Calculated properties

r2SCAN predicts that IrZn6 (Fm-3m) has a mean atomic volume of 14.9 Å³/atom.

r2SCAN gives MgIn6Ga2 (Immm, orthorhombic) a mean atomic volume of 24.3 Å³/atom.

r2SCAN predicts that BaZnGa2 (R-3m, rhombohedral) has a mean atomic volume of 25.2 Å³/atom.

r²SCAN+rVV10 predicts that Cs(NH3)2Te (C2/c, monoclinic) has a mean atomic volume of 14.8 Å³/atom.

r²SCAN+rVV10 predicts that CsNpSeS (P-3m1, trigonal) has a mean atomic volume of 32.1 Å³/atom.

r²SCAN+rVV10 predicts that CsCeSnSe3 (P21/m, monoclinic) has a mean atomic volume of 36.3 Å³/atom.

r2SCAN gives ordered Ba0.5Sr0.5In2 (Imm2, orthorhombic) a mean atomic volume of 31.3 Å³/atom.

r2SCAN gives ordered BaZn2Ge0.5Si1.5 (P-4m2, tetragonal) a mean atomic volume of 20.8 Å³/atom.

r2SCAN predicts that Au4ZnGa (Cmc21, orthorhombic) has a mean atomic volume of 17.4 Å³/atom.

r2SCAN gives Zr3Mn2In3 (P-62m) a mean atomic volume of 20.4 Å³/atom.

r2SCAN predicts that Li3PaU2Se6 (C2/m, monoclinic) has a mean atomic volume of 23.9 Å³/atom.

r²SCAN+rVV10 gives LaSmNI2Br (C2/m, monoclinic) a mean atomic volume of 30.7 Å³/atom.

r²SCAN+rVV10 gives Cs2Se2 (Pbam) a mean atomic volume of 37.0 Å³/atom.

r2SCAN gives LaRuRh2Ga4 (R-3m, rhombohedral) a mean atomic volume of 17.3 Å³/atom.

r2SCAN predicts that La2Pm3PuN6 (C2/m, monoclinic) has a mean atomic volume of 17.0 Å³/atom.

r2SCAN gives SrCaTi2Ge2O10 (P21) a mean atomic volume of 12.4 Å³/atom.

r2SCAN gives Ti2VAl (Cmcm, orthorhombic) a mean atomic volume of 16.1 Å³/atom.

r2SCAN gives Ca2PdAg (P4/mmm, tetragonal) a mean atomic volume of 23.3 Å³/atom.

r²SCAN+rVV10 predicts that Ba2InSbTe5 (Pnma) has a mean atomic volume of 36.2 Å³/atom. In experiments on it, the volume is 35.34 Å³/atom (153 K, diffraction).

r2SCAN gives BiP2O7 (P21) a mean atomic volume of 15.2 Å³/atom.

r2SCAN predicts that BiAlS2 (P2/c, monoclinic) has a mean atomic volume of 22.0 Å³/atom.

r²SCAN+rVV10 predicts that Sr3USc2As6 (C2/m, monoclinic) has a mean atomic volume of 25.6 Å³/atom.

r2SCAN predicts that Na4TlRh3O8 (R-3m, rhombohedral) has a mean atomic volume of 11.4 Å³/atom.

r2SCAN gives Fr3Pt2O4 (Cmcm) a mean atomic volume of 23.2 Å³/atom.

r2SCAN gives Co8RhSe8 (Fm-3m, cubic) a mean atomic volume of 17.0 Å³/atom.

r2SCAN predicts that Sc8C3NS4 (R-3m, rhombohedral) has a mean atomic volume of 15.0 Å³/atom.

r2SCAN gives Ba2Pd5Ag5 (Pmmm, orthorhombic) a mean atomic volume of 20.8 Å³/atom.

r2SCAN gives Sr2CuO2F (R-3m) a mean atomic volume of 18.3 Å³/atom.

r2SCAN predicts that Sr6Ag2Al (Fmmm, orthorhombic) has a mean atomic volume of 38.3 Å³/atom.

r2SCAN predicts that LaAgIn (Imm2, orthorhombic) has a mean atomic volume of 26.4 Å³/atom.

r²SCAN+rVV10 gives BiGa2Te4 (I4/m, tetragonal) a mean atomic volume of 32.5 Å³/atom.

r2SCAN predicts that VW2B4 (Immm) has a mean atomic volume of 9.3 Å³/atom.